Crystal & Symmetry & measured & Functional & Result \\
\hline
NaIn(TeO$_3$)$_2$ & Pbca, No. 61 & a = 8.265, b = 13.568, c = 10.673 Å (298 K, diffraction, on the paper's own axes) & PBEsol & a-axis lattice constant 8.108 Å; length of lattice vector b 13.614 Å; unit-cell parameter c 10.745 Å \\
YCrO4 & I41/amd & a = 7.089, c = 6.281 Å (zircon, 300 K, powder XRD) & vdW-DF2 & a-axis lattice constant 7.243 Å; unit-cell parameter c 6.401 Å \\
D022 VAl$_3$ & I4/mmm, No. 139 & a = 3.78, c = 8.33 Å (D0_22) & r2SCAN & a-axis lattice constant 3.742 Å; unit-cell parameter c 8.234 Å \\
MnP-type IrSi & - & a = 5.546 Å (powder, on the paper's own axes) & optB86b-vdW & a-axis lattice constant 5.558 Å; length of lattice vector b 3.274 Å; unit-cell parameter c 6.276 Å \\
MgTe$_2$O$_5$ & Pbcn, No. 60 & a = 7.239, b = 10.658, c = 5.988 Å (295 K, diffraction, on the paper's own axes) & revPBE+D3 & a-axis lattice constant 7.281 Å; length of lattice vector b 10.679 Å; unit-cell parameter c 5.983 Å \\
L21 Rh$_2$CuSn & - & a = 6.146 Å (L21 Heusler, powder, 298 K) & PBE & a-axis lattice constant 6.215 Å \\
gray antimony (Sb) & - & a = 4.307, c = 11.273 Å (A7, 299 K) & r2SCAN & a-axis lattice constant 4.352 Å; unit-cell parameter c 11.560 Å \\
VMoO$_5$ & P4/n, No. 85 & a = 6.608 Å & LAK & a-axis lattice constant 6.619 Å; unit-cell parameter c 4.315 Å \\
Na$_2$In$_2$SiS$_6$ & Cc, No. 9 & - & HSE06 & a-axis lattice constant 12.048 Å; length of lattice vector b 7.958 Å; unit-cell parameter c 12.357 Å; interaxial angle β 108.11 deg \\
CaC2 & I4/mmm & a = 3.886, c = 6.401 Å (powder, diffraction) & HSE06 & a-axis lattice constant 3.880 Å; unit-cell parameter c 6.384 Å \\
Cs2Cd3Te4 & Ibam & a = 6.667, b = 13.01, c = 15.39 Å (diffraction, on the paper's own axes) & HSE06 & a-axis lattice constant 6.858 Å; length of lattice vector b 13.322 Å; unit-cell parameter c 15.733 Å \\
hcp Ho & - & a = 3.578, c = 5.626 Å (hcp) & rev-vdW-DF2 & a-axis lattice constant 3.548 Å; unit-cell parameter c 5.520 Å \\